Simulation summary

Task: estimate the DFT-PBE result for the (110) surface of Co (space group Fm-3m) (4.9 Å film) (remark: doubtful).
Answer: average distance from each atom to its closest neighbor 2.346 Å, separation of the film's two opposite outermost atomic planes 3.392 Å and smallest interatomic separation 2.346 Å

Task: estimate the DFT-PBEsol result for a neutral Ge antisite on the Sn site (Ge$_{Sn}$) in orthorhombic ordered Sn$_{0.5}$Ge$_{0.5}$O$_{2}$ (space group Cmmm, orthorhombic) (relative to the pure elements, supercell of 24 atoms).
Answer: formation enthalpy 0.1 eV

Q: What does DFT-PBE give for AuIn4 (space group Ccce)?
A: The DOS within ~0.2 eV of E$_{F}$ is 0.378 states/eV per atom.

Task: estimate the DFT-PBE result for a free-standing 2D crystal of Ge$_{2}$Se$_{3}$Sn$_{2}$Te.
Answer: E$_{mix}$ (reference: SnGeSe$_{2}$ and SnGeTe$_{2}$ sheets of the same type) 26.27 meV atom⁻¹

Task: estimate the DFT (LDA) result for a neutral Al antisite on the Ni site (Al$_{Ni}$) (9-fold site) in hexagonal AlNiY (space group P$\bar{6}$2m, hexagonal) (relative to the pure elements, supercell of 27 atoms) (remark: doubtful: it includes the strain energy of another functional's geometry).
Answer: formation enthalpy 0.1 eV

Task: estimate the DFT (LDA) result for orthorhombic ordered CdSe$_{0.75}$Te$_{0.25}$ (space group Pmm2, orthorhombic).
Answer: E$_{form}$ -0.5 eV atom⁻¹

Task: estimate the r2SCAN+rVV10 result for the (110) surface of chalcopyrite MgSiAs2 (space group I-42d) (8.4 Å film).
Answer: computed smallest direct gap 1.111 eV
In the lab, bulk MgSiAs2 (I-42d) shows an optical gap of 1.83 eV (at an unstated temperature).

Q: What does PBE+D3(BJ) give for the neutral Cu interstitial (Cu$_{i}$) in trigonal In$_{4}$S$_{2}$SeTe (space group P3m1, trigonal) (-1.5% biaxial epitaxial strain on (0001) (ordered-phase indexing), 32-atom simulation cell, elemental phases as reference)?
A: The formation enthalpy is 1.3 eV.

Q: What does DFT-PBE give for a (100)-oriented surface of orthorhombic GePdPtSi (space group Pmn2$_{1}$, orthorhombic) (5.4 Å slab)?
A: The DOS within ~0.2 eV of E$_{F}$ is 0.478 states/eV per atom.

Q: What does PET-OMat-S (machine-learned potential) give for substitutional Sn on the Ga site (Sn$_{Ga}$) in rhombohedral Al$_{2}$GaInO$_{6}$ (space group R3, rhombohedral) (1 of 4 replaced)?
A: The ΔE$_{sub}$ is 1.9 eV.

Q: What does DFT-PBE give for substitutional Al on the Fe site (Al$_{Fe}$) in monoclinic B$_{4}$CoFeNi$_{2}$ (space group Pm, monoclinic) (1 of 4 replaced)?
A: The DOS within ~0.4 eV of E$_{F}$ is 0.422 states/eV per atom.

Q: What does PW91 give for a slab model of the (001) surface of AuGa (with a thickness of about 13 Å)?
A: The DOS within ~0.2 eV of E$_{F}$ is 0.334 states/eV per atom.

Task: estimate the SevenNet-0+D3(BJ) (machine-learned potential) result for cubic KNa$_{4}$Rb$_{3}$Te$_{4}$ (space group P$\bar{4}$3m, cubic) (remark: doubtful: the cell and its end members may not have kept one structure).
Answer: excess enthalpy over a mechanical mixture of F$\bar{4}$3m RbNaTe and F$\bar{4}$3m KNaTe 0.476 meV atom⁻¹

Task: estimate the DFT-PBEsol result for a neutral Ni monovacancy (V$_{Ni}$) (site 1 of 2) in monoclinic IrNi$_{2}$PtSi$_{4}$ (space group Pm, monoclinic) (relative to the pure elements, supercell of 32 atoms).
Answer: formation enthalpy 2.1 eV

Task: estimate the DFT (LDA) result for a (11$\bar{2}$0)-oriented surface of rhombohedral B$_{2}$NP (space group R3m, rhombohedral) (8.7 Å slab).
Answer: computed smallest direct gap 0.915 eV

Task: estimate the DFT-PBE result for a (001)-oriented surface of orthorhombic S (space group Cmmm, orthorhombic) (15.5 Å slab) (remark: doubtful).
Answer: average distance from each atom to its closest neighbor 2.234 Å, separation of the film's two opposite outermost atomic planes 13.43 Å and smallest interatomic separation 2.059 Å

Task: estimate the PBE+D3(BJ) result for Bi2Nb2TeSe7 (space group Pm).
Answer: density ρ 6.786 g/cm3, average distance from each atom to its closest neighbor 2.634 Å, cell parameter a 7.056 Å, lattice parameter b 3.678 Å, cell parameter along the c axis 12.11 Å and conventional-cell β 90.08 degrees

Q: What does PET-OMAD-S (machine-learned potential) give for the neutral C interstitial (C$_{i}$) in tetragonal AgTi (space group P4/nmm, tetragonal) (32-atom cell, Ag-rich growth conditions)?
A: The formation enthalpy is -0.5 eV.

Task: estimate the DFT (r2SCAN) result for a (110)-oriented surface of tetragonal CN$_{4}$Nb$_{3}$Ta$_{2}$ (space group I4/mmm, tetragonal) (8.8 Å slab).
Answer: work function 3.1 eV

Q: What does WC give for a (100)-oriented surface of permingeatite (Cu$_{3}$SbSe$_{4}$) (8.4 Å slab)?
A: The work function is 4.9 eV.

Task: estimate the DFT-PBEsol result for substitutional Zr on the Li site (Zr$_{Li}$) in hexagonal LiMg$_{7}$ (space group P$\bar{6}$m2, hexagonal) (Zr doping level: 16.7%) (remark: doubtful: differences from other cells or methods may come from unequal k-meshes, smearings or other settings).
Answer: DOS within ~0.4 eV of E$_{F}$ 0.460 states/eV per atom

Q: What does MACE-MPA-0 (machine-learned potential) give for Li2ScBiS4 (space group C2/m) (remark: without LO-TO splitting)?
A: The highest phonon wavenumber at q = 0 (without LO–TO splitting) is 299 cm^-1.

Q: What does DFT (r2SCAN) give for a (010)-oriented surface of orthorhombic PdPtSi$_{2}$ (space group Pmc2$_{1}$, orthorhombic) (18.0 Å slab)?
A: The surface energy γ is 2.1 J/m2.

Task: estimate the DFT-PBEsol result for rhombohedral CdO$_{6}$Sn$_{2}$Zn (space group R3, rhombohedral).
Answer: E$_{form}$ -1.5 eV atom⁻¹

Task: estimate the r2SCAN+D3(BJ) result for demicheleite-(I) (BiSI) (space group Pnma).
Answer: volume 31 Å3/atom
Measurements on it find a volume of 29.62 Å³/atom (diffraction).

Task: estimate the DFT-PBEsol result for the (110) surface of Mg4ZnO5 (space group I4/mmm) (8.5 Å film).
Answer: EA 2.3 eV

Task: estimate the PET-OMat-S (machine-learned potential) result for Na2LiBi3S6 (space group C2/m) (remark: doubtful: the cell and its end members may not have kept one structure).
Answer: excess enthalpy over a mechanical mixture of R$\bar{3}$m NaBiS$_{2}$ and R$\bar{3}$m LiBiS$_{2}$ 6.854 meV atom⁻¹

Task: estimate the DFT-PBEsol result for Si substituting for B in BAl3P2As2 (space group P3m1) (1 in 4).
Answer: ΔE$_{sub}$ -0.7 eV

Task: estimate the MACE-MPA-0 (machine-learned potential) result for substitutional Ga on the Cd site (Ga$_{Cd}$) (next to 1 S and 3 Se) in trigonal CdSSeZn (space group P3m1, trigonal) (1 of 8 replaced).
Answer: ΔE$_{sub}$ 0.1 eV

Q: What does SCAN give for YAl3P3N (space group Cm)?
A: The hole effective mass m$_{h}$* harmonically averaged over directions is 0.504 mₑ.

Q: What does revTPSS give for tetragonal Al$_{4}$N$_{5}$Y (space group I4/m, tetragonal) (remark: doubtful: it includes the strain energy of another functional's geometry)?
A: The E$_{form}$ is -1.2 eV atom⁻¹.

Q: What does DFT-PBE give for a neutral Mg monovacancy (V$_{Mg}$) (next to 1 S and 3 Se) in trigonal MgSSeZn (space group P3m1, trigonal) (48 atoms/cell) (remark: doubtful: the moment doesn't fit the electron count, so bands are partly filled on this k-mesh)?
A: The total magnetization of the cell is 0.821 Bohr magnetons and the largest local magnetic moment (spin contribution) is 0.108 Bohr magnetons.